Computed values

Crystal	Space group	System	Functional	Remark	Result	experiment
P	-	2D slab, biaxial strain ε$_∥$ = +0.8%	vdW-DF-C09	-	CBM depth below vacuum 4.15 eV	-
YLuTaNbO$_8$	P2, monoclinic	-	LAK	-	average electron effective mass 3.57 m0	-
Al$_2$Cl$_3$F$_3$	Fmmm, orthorhombic	-	r2SCAN	doubtful: the cell and its end members may not have kept one structure	energy of mixing ΔE$_{mix}$ (reference states: AlF$_3$ and AlCl$_3$, both in space group Pm-3m) 76.10 meV/atom	-
TiCrP(10-10)	P-62m, hexagonal	t$_{film}$ = 5.5 Å	LDA	doubtful	vacuum work function 4.15 eV	-
hexagonal CdS(10-10)	-	t$_{film}$ = 7.3 Å	PBE	-	nearest-neighbor distance averaged over all atoms 2.479 Å; film thickness t from the outermost nuclear positions 5.306 Å; shortest interatomic distance 2.438 Å	-
NaLaOSe	R3m, rhombohedral	-	PBEsol	-	calculated widest DOS gap near the Fermi level E$_F$ 1.966 eV; calculated HOMO-LUMO energy gap ΔE$_{HL}$ 1.966 eV	-
NaMgF$_3$(100)	Pnma, orthorhombic	t$_{film}$ = 11.0 Å	PBEsol	-	VBM depth below vacuum 8.10 eV	-
InTe	R3m, rhombohedral	2D slab, 1 layer thick	vdW-DF-cx	-	cleavage energy 0.29 J/m2	-
Ca$_2$GaSb	Amm2, orthorhombic	-	PET-OMAD-S (machine-learned potential)	-	lowest optical phonon frequency at Γ (imaginary shown as negative) 70.56 1/cm	-
Cs$_2$MoTlF$_6$	Fm-3m, cubic	-	r2SCAN	-	a-axis length 9.402 Å; ρ$_{calc}$ 5.435 g/cm³; nearest-neighbor distance averaged over all atoms 2.371 Å; shortest interatomic distance 2.056 Å	a = 9.393 Å (diffraction), density 5.32 g/cm³ (elpasolite, powder)
Ti$_2$NbN$_3$(001)	I4/mmm, tetragonal	t$_{film}$ = 6.5 Å	PBEsol	doubtful: it includes the strain energy of another functional's geometry	specific surface energy 1.71 J/m2	-
ordered Hf$_{0.25}$Zr$_{0.75}$(0001)	P6$_3$/mmc, hexagonal	t$_{film}$ = 10.2 Å	LDA	doubtful: it includes the strain energy of another functional's geometry	specific surface energy 1.86 J/m2	-
NaO	P-62m, hexagonal	-	PBE	-	calculated widest DOS gap near the Fermi level E$_F$ 1.770 eV; calculated HOMO-LUMO energy gap ΔE$_{HL}$ 1.770 eV	-
L12 Ag$_3$Au	-	-	PBE	-	isotropic aggregate V$_S$ 1.526 km/s; elastic Debye temperature θ$_D$ 196.3 K; maximum zone-centre phonon frequency ω$_{max}$ of the modelled cell 164.3 1/cm	-
InAl$_2$N$_3$(11-20)	P3m1, trigonal	t$_{film}$ = 8.1 Å	PBE	-	specific surface energy 1.50 J/m2	-
Cd2ZnS2Se	Imm2	(010) surface, 4.1 Å film	PW91	-	calculated lowest direct band-gap energy E$_{dir}$ 2.027 eV	-